* antifluorite dimagnesium stannide, biaxially strained by +3% in the (001) plane, cell otherwise fixed: DFT-PBEsol computed bandgap 0.0 eV [measured: unstrained Mg2Sn (Fm-3m): band gap 0.2 eV]
* rock-salt SrS (space group Fm-3m): DFT-PBE computed bandgap 2.5 eV [measured: band gap 4.1 eV]
* 3C-carborundum, under uniaxial strain of -2% in the [110] direction: DFT-PBE computed bandgap 1.1 eV [measured: unstrained SiC (β (cubic, 3C), F-43m): band gap 2.3 eV]
* yttrium(III) phosphide (space group Fm-3m, cubic): HSEsol computed bandgap 0.0 eV [measured: band gap 1.0 eV]
* β-trilithium antimonide: hybrid DFT (HSE06) computed bandgap 1.3 eV [measured: band gap 1.25 eV (β)]
* Be2CaP2 (space group P-3m1, trigonal): GW (G0W0@PBEsol) computed bandgap 1.5 eV
* wurtzite AlN (space group P63mc), -2.25% uniaxial strain along [11-20], other dimensions held: GW (G0W0@PBEsol) computed bandgap 6.0 eV [measured: unstrained AlN (wurtzite, P63mc): band gap 6.0 eV (300 K)]
* zinc silicon nitride (space group P3m1, trigonal), pressurized to 1.5 GPa: GW (G0W0@PBE) computed bandgap 2.0 eV
* ordered K2Te0.5Se0.5 (space group P4/mmm, tetragonal): PBEsol+D3(BJ) computed bandgap 2.3 eV
* wurtzite zinc monosulfide (space group P63mc, hexagonal), -1% equibiaxial strain in (11-20): DFT (r2SCAN) computed bandgap 2.9 eV [measured: unstrained ZnS (2H, P63mc): band gap 3.91 eV (2 K, gap at Gamma)]
* zinc-blende ZnTe, biaxially strained by -3.6% in the (001) plane, cell otherwise fixed: DFT (LDA) computed bandgap 1.4 eV [measured: unstrained ZnTe (cubic, F-43m): band gap 2.2 eV (298 K)]
* B3 aluminum monophosphide, under uniaxial strain of -1% in the [001] direction: HSE06@PBE computed bandgap 2.2 eV [measured: unstrained AlP (cubic, F-43m): band gap 2.4 eV (298 K)]
* Cd2PbS3 (space group I-4m2, tetragonal): r2SCAN+rVV10 computed bandgap 1.6 eV
* InAlO3 (space group R3m), -1.5% biaxial strain in the (0001) plane, other dimensions held: HSE06@PBE computed bandgap 4.2 eV
* zinc-blende boron monophosphide (space group F-43m, cubic), under uniaxial strain of -1% in the [111] direction: TPSS computed bandgap 1.3 eV [measured: unstrained BP (F-43m): band gap 2.0 eV (300 K)]
* titanium(IV) oxide (space group Pnma, orthorhombic): DFT (r2SCAN) computed bandgap 3.5 eV [measured: TiO2 (phase not stated): band gap 3.0 eV (bulk)]